Q: What does LDA give for the (010) surface of β-Ag2Te [P21/c] (4.4 Å film)?
A: The ionization potential is 4.46 eV.

Task: estimate the r2SCAN result for NiPtAl14 [Cmmm].
Answer: theoretical band gap 0.00 eV

Q: What does PBE give for a neutral Cu-on-S antisite in famatinite Cu3SbS4 (32 atoms per supercell)?
A: The density of states within about 0.4 eV of the Fermi level is 0.358 states/eV per atom.

Task: estimate the PBE+D3(BJ) result for an As-for-S substitution (next to 3 V) in molybdenum vanadium sulfide (MoVS4) [#187] (1-in-16 replacement).
Answer: density of states within about 0.4 eV of the Fermi level 0.376 states/eV per atom, spin polarisation near the Fermi level -6.48 %, net spin moment of the cell 2.876 μB and largest spin moment on one atom 0.651 μB

When GaS (3-layer polytype, R3m) is measured, the band gap is 2.53 eV (nanostructure, optical).
Q: What does PBE+D3(BJ) give for a sheet of GaS [R3m] (1 layer)?
A: The theoretical band gap is 2.56 eV.

Q: What does PET-MAD-S 1.6 (machine-learned potential) give for the (11-20) surface of Ta2AsP [P-6m2] (10.0 Å film)?
A: The surface energy is 2.34 J/m2.

Task: estimate the PBE+D3(BJ) result for a sheet of Pt3Se5S [R3] (2 layers) (remark: doubtful).
Answer: electron affinity 4.77 eV

Experimentally, Bi2O2Se (I4/mmm) has an ionisation energy of 5.1 eV (n-type, valence band level).
Task: estimate the PBE+D3(BJ) result for a (100)-oriented Bi2O2Se surface [#139] (7.7 Å slab).
Answer: ionization potential 4.78 eV

Q: What does PBEsol give for the (11-20) surface of TiAs [P63/mmc] (9.0 Å film)?
A: The density of states within about 0.4 eV of the Fermi level is 0.754 states/eV per atom.

Task: estimate the MACE-MPA-0 (machine-learned potential) result for TaNbW2 intermetallic [#10].
Answer: bulk modulus 288 GPa

Task: estimate the LAK result for the (001) facet of scandium aluminum nitride (ScAlN2) [#141] (6.3 Å slab) (remark: doubtful: it includes the strain energy of another functional's geometry).
Answer: surface energy 1.40 J/m2

Task: estimate the PBEsol result for the (010) facet of strontium copper iron oxide (SrCuFeO3) [#38] (7.9 Å slab).
Answer: mean distance to the nearest neighbour 1.961 Å, distance between the film's outermost nuclei 6.174 Å and shortest distance between two atoms 1.823 Å

Q: What does PBEsol give for a Cu-for-Ni substitution in tetragonal NiCr2O4 (1-in-4 replacement)?
A: The density of states within about 0.4 eV of the Fermi level is 0.494 states/eV per atom, the spin polarisation near the Fermi level is 97.76 %, the net spin moment of the cell is 17 μB and the largest spin moment on one atom is 2.632 μB.

Task: estimate the PBE result for a (110)-oriented WMoGe2Si2 surface [#99] (4.6 Å slab) (remark: doubtful).
Answer: density of states within about 0.2 eV of the Fermi level 0.770 states/eV per atom

Q: What does PBEsol+SOC give for a (001) film of Al (about 10 Å thick, with Ni for the outermost Al)?
A: The work function is 4.54 eV.

Q: What does PBE give for zirconium titanium oxide (ZrTiO4) [#47]?
A: The volume is 11.9 Å³/atom.